{"compound": "2H-SiGe", "system": "(101̄0) surface plane, H-terminated 13.5 Å slab", "experiment": "Si0.5Ge0.5 (alloy, amorphous): optical gap = 1.43 eV (film, hydrogenated a-Si,Ge:H, about 50 at.% Ge, magnetron sputtered, Tauc plot)", "method": "DFT (PBE)", "computed energy gap [eV]": 0.71}
{"compound": "niobium nickel silicide NbNiSi", "space_group": "F4̄3m, No. 216", "system": "neutral Ni on the Nb site, 24-site supercell, all Δμ = 0 relative to the elemental phases", "method": "PW91", "defect formation energy [eV]": -0.05}
{"compound": "titanium tantalum silicide TiTaSi₄", "space_group": "F222, No. 22", "system": "neutral Ti on the Ta site, 36-site supercell, all Δμ = 0 relative to the elemental phases", "method": "DFT (PBE)", "defect formation energy [eV]": -0.35}
{"compound": "magnesia", "system": "thin film exposing the (110) face, approximately 10 Å thick, with Zn on the outermost Mg sites", "method": "r2SCAN meta-GGA", "valence band maximum below the vacuum level [eV]": 5.90}
{"compound": "indium gallium sulfide InGaS₂", "space_group": "R3m, No. 160", "system": "neutral In vacancy, 28-atom host supercell", "method": "PBE+D3(BJ)", "remark": "doubtful: the moment doesn't fit the electron count, so bands are partly filled on this k-mesh", "net spin magnetisation per cell [μB]": 0.554, "maximum atom-resolved spin moment [μB]": 0.093}
{"compound": "Ti₂GaSeS₂", "space_group": "C2, No. 5", "system": "(100) surface plane, 10.6 Å slab", "method": "DFT (PBEsol)", "DOS near E_F (about ±0.2 eV) [states/eV per atom]": 0.718}
{"compound": "ZnCd3O4", "space_group": "P-43m", "method": "DFT (PBEsol)", "energy of mixing ΔE_mix (reference states: ZnO and CdO, both in space group F4̄3m) [meV atom⁻¹]": 11.55}
{"compound": "cubic perovskite strontium lithium hydride", "system": "neutral H vacancy, 40-site supercell, all Δμ = 0 relative to the elemental phases", "method": "optB88-vdW", "remark": "doubtful: it includes the strain energy of another functional's geometry", "defect formation energy [eV]": 1.48}
{"compound": "IrAl3", "space_group": "P63/mmc", "method": "PET-OMAD-S (machine-learned potential)", "average volume per atom [Å³/atom]": 15.3}
{"compound": "Si₂GeN₄", "space_group": "P2₁/m, No. 11", "system": "(010) surface plane, 5.9 Å slab", "method": "DFT-LDA", "surface formation energy [J/m^2]": 2.75}
{"compound": "TaNbC2", "space_group": "P-6m2", "system": "V substituting for Nb, 1 in 8", "method": "r2SCAN meta-GGA", "DOS near E_F (about ±0.4 eV) [states/eV per atom]": 0.384}
{"compound": "hafnium tantalum niobium carbide HfTaNbC₃", "space_group": "P3m1, No. 156", "system": "Zr at the Nb position, on 1 of 4 sublattice sites", "method": "DFT (PBE)", "energy of substitution [eV]": -0.71}
{"compound": "1T-HfSe2", "space_group": "P-3m1", "system": "sheet, 2 layers", "experiment": "bulk HfSe2 (1T, P-3m1): smallest direct gap = 2.02 eV (reflectivity)", "method": "HSE06@PBE", "computed E_g^dir [eV]": 2.366}
{"compound": "calcium orthostannate", "space_group": "Pbam, No. 55", "method": "DFT (PBEsol)", "remark": "doubtful: it includes the strain energy of another functional's geometry", "ΔH_f [eV/atom]": -2.57}
{"compound": "bismuth selenochloride", "space_group": "Pnma, No. 62", "system": "(001) surface plane, 7.5 Å slab", "method": "DFT (PBEsol)", "avg. NN distance r_NN [Å]": 2.770, "height difference between the highest and lowest nuclei in the film [Å]": 7.122, "shortest interatomic distance [Å]": 2.681}
{"compound": "matlockite-type BaFCl", "space_group": "P4/nmm, No. 129", "system": "(100) surface plane, 4.4 Å slab", "method": "HSE06@PBE", "computed E_g^dir [eV]": 6.942}
{"compound": "barium strontium niobium oxide BaSrNb₂O₆", "space_group": "P4/mmm, No. 123", "system": "neutral Nb vacancy, 30-atom host supercell", "method": "DFT (PBE)", "average outward relaxation of the first-neighbor shell around the defect [Å]": 0.211, "displacement d_max of the most displaced host atom [Å]": 0.443}
{"compound": "scandium indium nitride Sc₄InN₅", "space_group": "I4/mmm, No. 139", "system": "(110) surface plane, 9.0 Å slab", "method": "r2SCAN meta-GGA", "computed E_g^dir [eV]": 1.254}
{"compound": "copper", "system": "thin film exposing the (110) face, approximately 9 Å thick, with Au on the outermost Cu sites", "method": "DFT-LDA", "remark": "doubtful", "DOS near E_F (about ±0.2 eV) [states/eV per atom]": 0.281}
{"compound": "LiRuGa2", "space_group": "Fm-3m", "system": "(110) surface, 6.4 Å film", "method": "DFT (PBEsol)", "remark": "doubtful: it includes the strain energy of another functional's geometry", "surface formation energy [J/m^2]": 1.25}
{"compound": "Ga₂SeS", "space_group": "R3m, No. 160", "method": "PBE+D3(BJ)", "lattice parameter along the a axis [Å]": 3.695, "lattice parameter c [Å]": 23.46, "density ρ [g cm⁻³]": 4.499, "avg. NN distance r_NN [Å]": 2.419, "mean layer spacing [Å]": 7.821}
{"compound": "Co-Fe compound CoFe", "space_group": "Cmmm, No. 65", "system": "(100) surface plane, 8.5 Å slab", "method": "DFT (PBE)", "avg. NN distance r_NN [Å]": 2.398, "height difference between the highest and lowest nuclei in the film [Å]": 7.008, "shortest interatomic distance [Å]": 2.370}
{"compound": "niobium disulphide", "space_group": "P6₃mc, No. 186", "system": "2D form, layer count 2", "method": "PBE+D3(BJ)", "avg. NN distance r_NN [Å]": 2.468, "vertical height h between the lowest and highest atoms [Å]": 8.982, "mean layer spacing [Å]": 5.872}
{"compound": "B₂AlP₂As", "space_group": "P3m1, No. 156", "system": "(112̄0) surface plane, 7.0 Å slab", "method": "HSE06 hybrid DFT", "CBM depth below vacuum [eV]": 4.38}